Computed values

PbSi7C8 (P3m1), +1.5% uniaxial strain along [0001] by DFT-LDA -> strain averaged over the two transverse directions -0.160 %
Ga4AsSb3 (Amm2), Amm2 order with 42% unlike pairs by GGA-PBE -> cell volume per atom 28 Å3/atom
PdRhCo4Pt2 (P2/m) by r²SCAN -> average DOS within approximately ±0.2 eV of the Fermi level 0.849 states/eV per atom, near-EF spin polarization -64.42 %, maximum spin magnetic moment on a single atom 2.074 Bohr magnetons
stannic fluoride (I4/mmm, #139) by PBE+D3(BJ) -> calculated energy band gap 3.1 eV
Hg2TeS (R-3m, #166), at the lattice parameters of Ga2TeS by DFT-LDA -> calculated energy band gap 0.0 eV
Sc3CoC4 (Immm, #71) by GGA-PBEsol -> cell volume per atom 11 Å3/atom; vs experiment: volume = 11.11 Å³/atom (293 K, diffraction)
layered hexagonal aluminium nitride by GGA-PBEsol -> crystallographic density Dx 3.487 g/cm^3, average nearest-neighbor distance 1.907 Å, lattice parameter a 3.303 Å, c-axis length 4.131 Å, minimum distance from Al to any other atom 1.907 Å; vs experiment: AlN (phase not stated): density = 3.26 g/cm³ (298 K, hexagonal)
CaCuAlSb2 (P3m1, #156), +0.75% biaxial strain parallel to (0001) by GGA-PBEsol -> lattice parameter a 4.421 Å, c-axis length 7.523 Å, crystallographic density Dx 4.878 g/cm^3, average nearest-neighbor distance 2.704 Å, shortest bond length from Sb to its first coordination sphere 2.568 Å, longest Sb–X distance (X = first-shell neighbor) 2.747 Å
Ga4As3Bi (Pmm2, #25), +0.75% biaxial strain parallel to (001) by LAK -> calculated energy band gap 0.0 eV
AlB3As4 (P-6m2) by GFN1-xTB (tight binding) (remark: doubtful: it relaxed to a cell whose proportions differ from the given one's by over 8%) -> cell volume per atom 18 Å3/atom
GeSiO4 (P2, #3), uniaxially strained by -1.5% along [001], zero transverse strain by PET-OMAD-S (machine-learned potential) -> strain energy per atom 0.548 meV atom⁻¹, uniaxial normal stress (compression negative) -0.924 GPa
Ga3AlP2As2 (Fmm2) by r2SCAN+D3(BJ) (remark: doubtful: it includes the strain energy of another functional's geometry) -> energy relative to the Pmm2 ordering 0.824 meV atom⁻¹
Mg5ZnO6 (Cmmm, #65), +1% biaxial strain in (001), no Poisson relaxation by PET-OMat-S (machine-learned potential) -> strain energy per atom 2.092 meV atom⁻¹, ⟨σ∥⟩ (tension positive) 3.340 GPa
KCrF3 (C2/m), -2.4% biaxial strain in the (001) plane by PET-OMat-S (machine-learned potential) -> cell volume per atom 15 Å3/atom; vs experiment: unstrained KCrF3 (C2/m): volume = 14.55 Å³/atom (diffraction)
carborundum (R3m, #160), under an applied pressure of 3 GPa by GGA-PBE -> calculated energy band gap 0.0 eV; vs experiment: SiC (phase not stated) at ambient pressure: band gap = 3.2 eV
Sc4C2TeSe (R3m, #160) by GGA-PBEsol (remark: doubtful) -> electron effective mass 0.66 m_0